COTe (R3m) / SCAN0 / calculated smallest valence-to-conduction band gap at the same k-point 5.014 eV
Ba₂Au₄Sn₂SeS₅Te₂ (P1) / DFT-PBEsol / effective mass of electrons 0.53 m0
gallium sesquisulfide (Cm), uniaxially strained by +0.8% along [001] / DFT-r2SCAN / effective mass of electrons 0.35 m0
C₁₈H₁₆S₂ (P2₁/c) / HSE06+D3(BJ) (remark: doubtful: it includes the strain energy of another functional's geometry) / E_form -0.06 eV per atom
LaFe₂Ge (P6₃/mmc) / AM05 / magnetic moment 0.62 Bohr magnetons per atom
lithium chloride (P6₃mc) / DFT-PBEsol / lowest optical phonon frequency at Γ (imaginary shown as negative) 72.37 cm-1 / average high-frequency dielectric constant 2.540 / long-wavelength refractive index n_∞ averaged over polarisation directions 1.594 / Δn (n_e − n_o) 0.011; vs measured: LiCl (Fm-3m): refractive index = 1.662 (at 589.3 nm, immersion method); LiCl (rocksalt, Fm-3m): electronic permittivity = 2.7 (long-wavelength electronic)
BeAg₂GeS₄ (I4̄2m) / DFT-PBEsol / bulk elastic modulus 74 GPa
RbKLiSb (P-6m2) / DFT-r2SCAN / E_form -0.57 eV per atom
ordered PbSe₀.₈Te₀.₂ (P6₃/mmc) / GW (G0W0@r2SCAN) / calculated smallest valence-to-conduction band gap at the same k-point 1.315 eV
CdCr2Te4 (Fd-3m) / DFT-PBEsol / magnetic moment 0.85 Bohr magnetons per atom
ordered CdS₀.₇₅Te₀.₂₅ (Pm) / DFT-HSE06 / calculated band-gap energy 1.32 eV
Cs₂AuBi (Cmcm), biaxially strained by -1.5% in the (100) plane / M11 / calculated smallest valence-to-conduction band gap at the same k-point 5.153 eV
RhCo₃ (P6̄m2), at the lattice parameters of FeCo₃ / DFT-HSE06 / calculated band-gap energy 0.00 eV
Ba4Zn2PNAs2 (Pm), -0.5% biaxial strain in the (001) plane / DFT-PBEsol / calculated smallest valence-to-conduction band gap at the same k-point 0.364 eV
Mg2ScTiIr2Zn2 (P-4m2) / SOGGA / volume per atom 15.5 Å³ per atom
SrRuTeO₆ (P312), biaxially strained by -1.5% in the (0001) plane / DFT-r2SCAN / magnetic moment 0.22 Bohr magnetons per atom
LiZrPtIn (P4/nmm) / vdW-DF / E_form -0.63 eV per atom
Fe₇Ga (I4/mmm) / DFT-PBEsol (remark: doubtful) / elastic modulus C12 10.14 GPa
copper indium diselenide (R3̄m) / DFT-PBEsol / E_form -0.28 eV per atom; vs measured: CuInSe2 (I-42d): formation enthalpy = -200 kJ/mol
MoSnSe₄ (Imm2) / rev-vdW-DF2 / E_form -0.22 eV per atom
Mg2SnSiAs4 (I-4), +2% biaxial strain in the (100) plane, other dimensions held / DD-RSH-CAM / photon energy at which the absorption coefficient reaches 10 μm⁻¹ 2.212 eV / reflectance at 589 nm 35.31 % / real refractive index (589 nm) 3.904 / imaginary refractive index (589 nm) 0.298 / real refractive index (193 nm) 1.529 / imaginary refractive index (193 nm) 2.352
TaCr₂C₂ (R3̄m) / DFT-r2SCAN / volume per atom 10.5 Å³ per atom
CsMg₃ZnPAs₂ (Pmm2) / r2SCAN+rVV10 / photon energy at which the absorption coefficient reaches 10 μm⁻¹ 2.635 eV / reflectance at 589 nm 27.32 % / real refractive index (589 nm) 3.184 / imaginary refractive index (589 nm) 0.131 / real refractive index (193 nm) 1.160 / imaginary refractive index (193 nm) 2.114
BaSrLaTaO₆ (Cm), uniaxially strained by +3% along [001] / DFT-HSE06 / distance from La to its farthest first-shell neighbor 2.424 Å / mean strain normal to the load axis -0.935 %
MgSnP₂O₈ (C2/m), +1% (010) biaxial strain, out-of-plane dimension fixed / DFT-PBEsol / effective mass of electrons 0.55 m0
Pd₄Ni₃Ga (I4/mmm) / MACE-MPA-0 (machine-learned potential) / elastic modulus C44 98.46 GPa / ν_H 0.326 / longitudinal sound velocity v_l (polycrystalline) 4.965 km s⁻¹ / S-wave velocity of the polycrystalline material 2.521 km s⁻¹ / elastic Debye temperature θ_D 352.4 K
TiS2, sheet, on the lattice of HfS2 / DFT-r2SCAN / average distance from each atom to its closest neighbor 2.478 Å / thickness between the outermost atoms 2.627 Å / mean bond length between the Ti site and its 6 nearest neighbours 2.478 Å
delafossite PdCoO₂, uniaxially strained by -2% along [0001] / DFT-r2SCAN / volume per atom 10.2 Å³ per atom
BaRhCoSn₂ (P4/nmm), at the lattice parameters of BaRhIrSn₂ / DFT-PBEsol / reflectance at 589 nm 51.25 % / real refractive index (589 nm) 2.424 / imaginary refractive index (589 nm) 2.858 / real refractive index (193 nm) 1.417 / imaginary refractive index (193 nm) 1.800
α-quartz silicon dioxide, +4.5% [0001]/[112̄0] shear strain / BKS (force field) / energy difference ΔE with respect to the unstrained lattice 4.034 meV atom⁻¹ / τ_shear 2.260 GPa
monoclinic AgCNS, -1.5% (100) biaxial strain, out-of-plane dimension fixed / DFT-r2SCAN / average distance from each atom to its closest neighbor 1.525 Å / shortest Ag–X distance (X in the first shell) 2.125 Å / distance from Ag to its farthest first-shell neighbor 2.125 Å
CoRh (P4/nmm) / DFT-PBEsol / mass density 11.17 g cm⁻³ / average distance from each atom to its closest neighbor 2.492 Å / unit-cell parameter a 2.614 Å / lattice constant c 7.045 Å / mean bond length between the Rh site and its 12 nearest neighbours 2.616 Å